RPBE gives Sb2AlAs3 (P3m1) (remark: doubtful: it relaxed to a cell whose proportions differ from the given one's by over 8%) a volume of 38 Å³ per atom. DFT (LDA) predicts that Sn2RbKO3 (R-3m) (biaxially strained by +0.8% in the (0001) plane) has a lattice constant a of 5.996 Å, a lattice constant c of 14.24 Å, a density of 4.608 g/cm³, a mean distance to the nearest neighbour of 2.302 Å, a shortest distance from K to its first shell of neighbours of 2.998 Å and a longest distance from K to its first shell of neighbours of 2.998 Å. DFT-PBEsol gives Cu (Fm-3m) an elastic constant C44 of 91.67 GPa, a Poisson's ratio (Hill average) of 0.341, a longitudinal speed of sound in a polycrystal of 5.109 km/s, a transverse speed of sound in a polycrystal of 2.511 km/s and an elastic Debye temperature of 373.5 K. Experimentally, it has a C44 of 75.4 GPa (single crystal, 298 K, adiabatic), a Poisson's ratio of 0.36 (298 K), a longitudinal speed of sound of 4600 m/s (293 K), a transverse speed of sound of 2.325 km/s (polycrystal, 295 K) and a Debye temperature of 342 K (from elastic constants). DFT-PBE predicts that ordered Sn0.1Si0.4Ge0.5 (I-4m2) (biaxially strained by +3% in the (001) plane, cell otherwise fixed) has an energy relative to the unstrained cell of 18.61 meV/atom and a mean in-plane stress, positive in tension of 4.082 GPa.